Computed values

MACE-MPA-0 (machine-learned potential) run on Pt₉Mg₂Sb (P4/mmm, tetragonal), neutral platinum-site vacancy (site 2 of 4), 24-atom cell, from the pure elements finished: ΔEf = 1.41 eV
SG4 run on SrLa2Ag2Al7 (C2/m) finished: near-Fermi-level density of states (DOS, window half-width ≈ 0.4 eV) = 0.445 states/eV per atom
r²SCAN run on MgLuAlO4 (R3m) (remark: doubtful) finished: mh* (harmonic average over directions) = 2.063 m_e
r²SCAN+D3(BJ) run on Zn₂MgO₃ (C222₁, orthorhombic), copper substituting for magnesium, 1 in 8 finished: net spin magnetisation per cell = 1 μ_B, maximum local spin moment = 0.664 μ_B
PBEsol run on Sr2TlInI6 (R3), neutral I vacancy (site 1 of 2), 30-atom cell, from the pure elements finished: ΔEf = 3.35 eV
r²SCAN run on YNi2Ge, (10-10) film, about 10 Å thick (on the ordered crystal's own axes), with Pt for the outermost Ni finished: near-Fermi-level density of states (DOS, window half-width ≈ 0.2 eV) = 0.620 states/eV per atom
r²SCAN run on Ga₂Ni₂Ca (I4/mmm, tetragonal) finished: near-Fermi-level density of states (DOS, window half-width ≈ 0.2 eV) = 0.578 states/eV per atom
r²SCAN run on CaPt7Sb2P2 (I4/mmm), In substituting for Sb, 1 in 4 finished: substitution energy E_sub = -0.05 eV
PET-OMat-S (machine-learned potential) run on BiCsN (C2/m, monoclinic) (remark: doubtful: it relaxed to a cell whose proportions differ from the given one's by over 8%) finished: lowest ω_opt(Γ) (< 0 if imaginary) = -47.58 cm-1
r²SCAN+SOC run on AgHfSc (Pnma, orthorhombic), (001) surface plane, 18.1 Å film finished: near-Fermi-level density of states (DOS, window half-width ≈ 0.2 eV) = 1.385 states/eV per atom
SCAN+rVV10 run on Sc8GeAs5 (I-4), P substituting for As (site 1 of 2), 1 in 10 (remark: doubtful: it includes the strain energy of another functional's geometry) finished: substitution energy E_sub = -0.29 eV
optB88-vdW run on TaLa₂KO₆ (R3, rhombohedral), molybdenum substituting for tantalum, 1 in 4 (remark: doubtful: it includes the strain energy of another functional's geometry) finished: substitution energy E_sub = 4.07 eV
PBEsol run on CsRb3Se12 (P1) (remark: doubtful: it relaxed to a cell whose proportions differ from the given one's by over 8%) finished: ΔEf = -0.50 eV/atom
PBEsol run on iron distannide (FeSn₂) (I4/mcm, tetragonal) (remark: not the ground state) finished: near-Fermi-level density of states (DOS, window half-width ≈ 0.4 eV) = 0.629 states/eV per atom, DOS spin polarization near EF = -31.13 %, maximum local spin moment = 1.587 μ_B [expt.: ordered moment 1.7 μB (for Fe, 5 K, magnetic structure in MAGNDATA)]
TM run on Cu2ZnSiSe4 (I-42m), neutral Cu vacancy, 32-atom cell finished: calculated maximum bandgap in the neighbourhood of the Fermi energy = 0.847 eV, calculated E_LUMO − E_HOMO = 0.000 eV [expt.: undoped Cu2ZnSiSe4 (wurtz-stannite, Pmn21): band gap 2.15 eV (indirect, E perpendicular to c, extrapolated to 0 K)]
PBEsol run on MgPd₂Y₃ (P4/mmm, tetragonal) finished: elastic stiffness c33 = 60.64 GPa, elastic stiffness c44 = 32.27 GPa, Hill-averaged Poisson ratio = 0.328, aggregate compressional wave velocity VP = 3.992 km/s, isotropic aggregate VS = 2.021 km/s, Debye temperature (elastic) = 237.9 K
PBEsol+SOC run on C1b RhMnSb, (110) surface plane, 4.2 Å film finished: near-Fermi-level density of states (DOS, window half-width ≈ 0.2 eV) = 0.706 states/eV per atom, maximum local spin moment = 3.896 μ_B, magnitude of the largest atomic orbital magnetic moment = 0.021 μ_B
mBEEF run on Al5N4As (Cm) finished: near-Fermi-level density of states (DOS, window half-width ≈ 0.4 eV) = 0.094 states/eV per atom
HSEsol run on NbTi₂Si₆ (C222, orthorhombic), arsenic substituting for silicon (14-fold site), 1 in 24 finished: near-Fermi-level density of states (DOS, window half-width ≈ 0.4 eV) = 0.227 states/eV per atom
r²SCAN+SOC run on Ta2Ru (Cmcm), neutral Ta-on-Ru antisite, 36-atom cell, Ru-rich (remark: doubtful: it includes the strain energy of another functional's geometry) finished: ΔEf = 0.63 eV
MACE-MPA-0 (machine-learned potential) run on Na2LaSbTe4 (P2/m), neutral La-on-Sb antisite, 32-atom cell, from the pure elements finished: ΔEf = -3.90 eV
HSE06 run on barium triselenide (BaSe₃) (Cmcm, orthorhombic), (001) surface plane, 5.8 Å film finished: calculated VBM–CBM gap = 1.79 eV [expt.: bulk BaSe3 (P-421m): band gap 1.6 eV (powder, optical absorption edge)]
r²SCAN+rVV10 run on NiAsO4 (I41md), (110) surface, 13.2 Å film (remark: doubtful: the gap is so narrow that the bands may be crossed or inverted) finished: calculated VBM–CBM gap = 0.09 eV
r²SCAN run on NiCoFe (Pnma, orthorhombic), (001) surface plane, 3.7 Å film finished: near-Fermi-level density of states (DOS, window half-width ≈ 0.2 eV) = 0.659 states/eV per atom, DOS spin polarization near EF = -65.44 %, maximum local spin moment = 3.215 μ_B